Experiment gives unstrained BaCu2Se2 (Pnma) a volume of 21.75 Å³/atom (diffraction). We ran CHGNet 0.3.0 (machine-learned potential) on BaCu2Se2 [Pnma] (-1.5% biaxial strain in the (001) plane) and found that its atomic volume is 22.4 A^3/atom.